Q: What does GFN1-xTB (tight binding) give for Ge7Si5Sn2 [Imm2] (Imm2 order with 29% unlike pairs)?
A: The volume is 24.4 Å³ per atom.

Q: What does MACE-MPA-0 (machine-learned potential) give for Li3Se2TaTe2 [Cmm2]?
A: The volume is 33.8 Å³ per atom.

Task: estimate the DFT (PBE) result for AlO6ScY2 [P-6m2] (+1% biaxial strain in the (0001) plane).
Answer: volume 13.0 Å³ per atom

Task: estimate the PET-OMat-S (machine-learned potential) result for HgSeSn2Te2 [P3m1].
Answer: volume 29.8 Å³ per atom

In the lab, Pb (Fm-3m) shows a volume of 30.33 Å³/atom (diffraction).
Q: What does DFT-LDA give for fcc lead?
A: The volume is 28.9 Å³ per atom.

Q: What does PBE+U give for FeO9Sr3Ta2 [C2]?
A: The volume is 13.4 Å³ per atom.

Measurements on MgTi2O5 (Cmcm) find a volume of 11.37 Å³/atom (diffraction).
Task: estimate the PET-OMat-S (machine-learned potential) result for karrooite (magnesium dititanate).
Answer: volume 11.7 Å³ per atom

Task: estimate the PET-OMAD-S (machine-learned potential) result for ordered Ga0.6Al0.4Sb [I-4m2].
Answer: volume 28.8 Å³ per atom

Task: estimate the DFT (PBE) result for AuFeNiPt [Pmmm] (at 8 GPa).
Answer: volume 13.7 Å³ per atom

In experiments on HfO2 (P21/c), the volume is 11.53 Å³/atom (diffraction).
Task: estimate the r2SCAN meta-GGA result for t-hafnium oxide.
Answer: volume 10.9 Å³ per atom

Q: What does PET-OMAD-S (machine-learned potential) give for CuHf [Cm]?
A: The volume is 16.4 Å³ per atom.

Task: estimate the DFT (PBEsol) result for Ag3Ir3Sb2 [P4mm].
Answer: volume 17.0 Å³ per atom

Q: What does rigid-ion Morse (force field) give for ordered Ge0.75Si0.25O2 [P2] (+1% biaxial strain in the (001) plane)?
A: The volume is 9.2 Å³ per atom.

As measured, NbN (P63/mmc) has a volume of 10.55 Å³/atom (diffraction).
Q: What does PET-OMat-S (machine-learned potential) give for delta′-niobium nitride (started as P63/mmc)?
A: The volume is 10.9 Å³ per atom.

Q: What does PET-OMat-S (machine-learned potential) give for Hf3SiO4 [Imm2]?
A: The volume is 12.7 Å³ per atom.

Q: What does CHGNet 0.3.0 (machine-learned potential) give for Ga3In2Sc3 [P-6m2] (+2% uniaxial strain along [0001])?
A: The volume is 21.2 Å³ per atom.

Q: What does PET-OMAD-S (machine-learned potential) give for Li2Ag3In3 [Cm] (-1.5% biaxial strain in the (001) plane)?
A: The volume is 17.7 Å³ per atom.

Q: What does DFT (PBE) give for Ag3Cu3Ga2 [P-6m2]?
A: The volume is 15.2 Å³ per atom.

In experiments on unstrained SnO2 (P42/mnm), the volume is 11.92 Å³/atom (diffraction).
Q: What does DFT (PBE) give for rutile SnO2 [P42/mnm] (+2% biaxial strain in the (001) plane)?
A: The volume is 13.0 Å³ per atom.

Task: estimate the MACE-MPA-0 (machine-learned potential) result for MgZn2O3 [Cm] (+2% uniaxial strain along [010]).
Answer: volume 12.4 Å³ per atom

Q: What does rev-vdW-DF2 give for ScGe2SbTe5 [P3m1] (-3% biaxial strain in the (0001) plane)?
A: The volume is 28.1 Å³ per atom.

Q: What does SevenNet-0 (machine-learned potential) give for CoNi4Si10 [R-3m]?
A: The volume is 13.3 Å³ per atom.

When YH2 (Fm-3m) is measured, the volume is 11.71 Å³/atom (diffraction).
Task: estimate the MS2 result for fluorite-type yttrium dihydride.
Answer: volume 11.6 Å³ per atom

As measured, unstrained Cu2Sb (P4/nmm) has a volume of 16.28 Å³/atom (diffraction).
Task: estimate the DFT-LDA result for cuprostibite (dicopper antimonide) (+0.75% biaxial strain in the (001) plane).
Answer: volume 15.5 Å³ per atom

In experiments on Sn (I41/amd), the volume is 27.06 Å³/atom (298 K, diffraction).
Q: What does GFN1-xTB (tight binding) give for hexagonal diamond Sn [P63/mmc]?
A: The volume is 34.5 Å³ per atom.

Q: What does DFT (PBE) give for AuBr6Cs2In [Fm-3m] (at 1.5 GPa)?
A: The volume is 33.8 Å³ per atom.

In experiments on unstrained AlCu (C2/m), the volume is 14.03 Å³/atom (diffraction).
Task: estimate the DFT-LDA result for AlCu [P-6m2] (-2.25% uniaxial strain along [0001]).
Answer: volume 12.7 Å³ per atom

When Ga3O7P (R3m) is measured, the volume is 10.98 Å³/atom (293 K, diffraction).
Task: estimate the GFN1-xTB (tight binding) result for Ga3O7P [R3m].
Answer: volume 11.8 Å³ per atom

Q: What does PET-MAD-S 1.6 (machine-learned potential) give for NaAsF4 [R-3m]?
A: The volume is 12.6 Å³ per atom.

Experiment gives unstrained CoSe (P63/mmc) a volume of 15.12 Å³/atom (diffraction).
Q: What does CHGNet 0.3.0 (machine-learned potential) give for cobalt(II) selenide (CoSe) [P63/mmc] (+1% uniaxial strain along [0001]) (remark: doubtful: it relaxed to a cell whose proportions differ from the given one's by over 8%)?
A: The volume is 14.3 Å³ per atom.

Q: What does DFT-LDA give for ordered Sn0.3Si0.7 [R3m] (-2.4% biaxial strain in the (0001) plane)?
A: The volume is 22.4 Å³ per atom.

Q: What does DFT (PBE) give for CHf3N3V [I4mm] (+1% biaxial strain in the (001) plane) (remark: doubtful)?
A: The volume is 11.5 Å³ per atom.